Simulation summary

With r2SCAN+rVV10, we obtain for monoclinic CsTe4 (P21/c, no. 14) a modulus of elasticity in shear of 8 GPa and a Young's modulus of elasticity of 20 GPa.

Experimentally, PtO2 (phase not stated) has a formation enthalpy of -134 kJ/mol, or -0.464 eV/atom (298 K). With the RPA on formation and cohesion (on r2SCAN's orbitals), we obtain for CaCl2-type platinum(IV) oxide an E_f (RPA) of -0.52 eV atom⁻¹ and a RPA cohesive energy of 4.02 eV atom⁻¹.

With r2SCAN meta-GGA, we obtain for monoclinic samarium orthoniobate (SmNbO4) (C2/c, no. 15) a formation energy of -3.44 eV atom⁻¹.

Calculations on orthorhombic B4Co2Nb (Immm, no. 71) with r2SCAN meta-GGA yield a bulk modulus K of 304 GPa.

Calculations on triclinic As2Ni5O12 (P-1, no. 2) (double counting: following, kelvin: 600) with r2SCAN+DMFT at 600 K with no U on the anions yield a spectral weight on magnetic ions normalised to the total at the poorer edge of the DMFT energy gap, assigned 0 if there is no gap or a broad band sets it of 0.00 %.

Calculations on orthorhombic strontium pyroniobate (Sr2Nb2O7) (Cmcm, no. 63) with r2SCAN meta-GGA yield a formation energy of -3.20 eV atom⁻¹.

Calculations on CoZn (P4/mmm) with r2SCAN meta-GGA yield a D_calc of 8.56 g/cm3, an energy relative to the most stable decomposition products of 71 meV per atom, a cohesive energy E_c of 3.09 eV atom⁻¹ and a total DOS at the Fermi energy of 0.59 per eV per atom.

With r2SCAN+rVV10, we obtain for orthorhombic H4Li2Mg (Pbam, no. 55) (remark: the crystal is unstable) a ΔE for H2 release of 0.68 eV per molecule.

Calculations on tetragonal Al5NbTi2 (I4/mmm, no. 139) with r2SCAN meta-GGA yield a formation energy of -0.43 eV atom⁻¹.

Calculations on a (10-10) slab of hexagonal Sc6SeTe2 (P-62m, no. 189) with r2SCAN meta-GGA yield a workfunction of 3.39 eV.

Calculations on Mn3Ge2 (R-3m) with r2SCAN meta-GGA yield a magnetic moment of 0.00 μB/atom.

Calculations on the (101) surface of Co2N (Pnnm) with r2SCAN meta-GGA yield a surface energy per unit area of 1.14 J/m².

With r2SCAN meta-GGA, we obtain for a (104) slab of tetragonal BaPd2Sb2 (P4/nmm, no. 129) a surface energy per unit area of 0.72 J/m².

With r2SCAN meta-GGA, we obtain for Cu2MgGeTe4 (I-42m) a modulus of elasticity in shear of 22 GPa and a Young's modulus of elasticity of 57 GPa.

With r2SCAN meta-GGA, we obtain for a (10-2) slab of monoclinic P2Se6Sr2 (P21/c, no. 14) a surface energy per unit area of 0.27 J/m².

Calculations on KLiFe2Si4O12 (C2) with derived from the RPA on the spins' coupling (on r2SCAN+U's orbitals) yield a RPA stabilisation of the most favourable antiparallel state with respect to the ferromagnet of 6.9 meV per magnetic atom.

Measurements on Co2FeSi (Fm-3m) find a saturation moment per atom of 1.492 μB (L2_1 Heusler, 5 K, SQUID magnetometry). With OFR2, we obtain for full-Heusler Co2FeSi a magnetic moment of 1.42 μB/atom.

Calculations on hexagonal GdGeZn (P63/mmc, no. 194) with r2SCAN meta-GGA yield a calculated E_gap of 0.00 eV.

Calculations on RbYMnWO6 (P21) with r2SCAN+U yield a bulk modulus K of 70 GPa.

Calculations on tetragonal PdTi2V (P4/mmm, no. 123) with r2SCAN meta-GGA yield a D_calc of 6.84 g/cm3, an energy relative to the most stable decomposition products of 0 meV per atom, a cohesive energy E_c of 4.88 eV atom⁻¹ and a total DOS at the Fermi energy of 0.84 per eV per atom.

With r2SCAN+rVV10, we obtain for a (20-1) slab of monoclinic CaI4Li2 (C2/m, no. 12) a surface energy per unit area of 0.22 J/m².

Calculations on hexagonal CoRe3 (P63/mmc, no. 194) with r2SCAN meta-GGA yield a formation energy of -0.01 eV atom⁻¹.

Calculations on hexagonal Bi2NiZr6 (P-62m, no. 189) with r2SCAN meta-GGA yield a modulus of elasticity in shear of 60 GPa and a Young's modulus of elasticity of 153 GPa.

With r2SCAN meta-GGA, we obtain for cubic AcGaO3 (Pm-3m, no. 221) a bulk modulus K of 191 GPa.